r²SCAN gives Hf2Si (I4/mcm, No. 140) (-2% uniaxial deformation along [110]) an average strain perpendicular to the loading direction of 0.465 %.

PBEsol predicts that L12 TiPd3 (Pm-3m, No. 221) (-3% uniaxial deformation along [111]) (remark: without LO-TO splitting) has a highest Γ-point phonon frequency of 239 1/cm.

HSE06 gives Zr4SnPN2 (P-6m2) a lowest optical-branch frequency at the BZ center (negative for an imaginary mode) of 80.68 1/cm.

optPBE-vdW gives Cs4Ca4SbPAs2 (I4mm, No. 107) a mixing energy relative to Cs2Ca2PAs and Cs2Ca2SbAs in the P4mm structure of 1.818 meV/atom.

mBJ gives K5AuO2Se (P4/mmm, No. 123) (using the K5AuO2Te cell parameters) a calculated Eg (direct) of 3.401 eV.

r²SCAN predicts that MgCrO4 (I4_1/amd, No. 141) has a calculated Eg (direct) of 2.091 eV.

CHGNet 0.3.0 (machine-learned potential) predicts that WMoSn (I4/mmm, No. 139) ((001) biaxial strain, ε = -1%) (remark: doubtful: it relaxed to a cell whose proportions differ from the given one's by over 8%) has a total energy per atom referenced to zero strain of 1.361 meV/atom and an average in-plane stress (σxx + σyy)/2 (tensile > 0) of -1.107 GPa.

HSE06 gives ScCo2CSi (Fmm2) an average DOS within approximately ±0.4 eV of the Fermi level of 0.256 states/eV per atom and a highest Γ-point phonon frequency of the simulation cell of 560.7 1/cm.

PBEsol predicts that CuScSe2 (P4/mmm, No. 123) has an average DOS within approximately ±0.2 eV of the Fermi level of 0.363 states/eV per atom, an average electron speed at the Fermi level of 4.688 10⁵ m/s, a GH of 32.07 GPa, a Hill-averaged Young's modulus of 86.02 GPa, a C11 of 137.6 GPa and a C12 of 66.71 GPa.

PET-MAD-S 1.6 (machine-learned potential) gives ZnHfN2 (P3m1, No. 156) (+4.5% uniaxial deformation along [0001]) a volume per atom of 12.3 Å³ per atom.

HSE06 predicts that HgZn3S4 (Cm, No. 8) has a formation enthalpy of -0.77 eV atom⁻¹.

PBEsol gives AlNbO4 (F-43m, No. 216) a calculated Eg (direct) of 5.212 eV.

BEEF-vdW predicts that LaCu2Zn2 (I4/mmm, No. 139) ((110) biaxial strain, ε = +1%) has a volume per atom of 19.2 Å³ per atom.

Experiment gives unstrained MoIr3 (P63/mmc) a volume of 14.29 Å³/atom (diffraction). r²SCAN gives D019 MoIr3 ((0001) biaxial strain, ε = +1.5%) a volume per atom of 14.7 Å³ per atom.

PBEsol gives MnBi2 (Pnnm, No. 58) (remark: not the ground state) a lowest optical-branch frequency at the BZ center (negative for an imaginary mode) of 46.50 1/cm.

PBEsol gives Hf2Ir (I4/mmm, No. 139) (remark: doubtful) a total EPC strength λ of 0.469.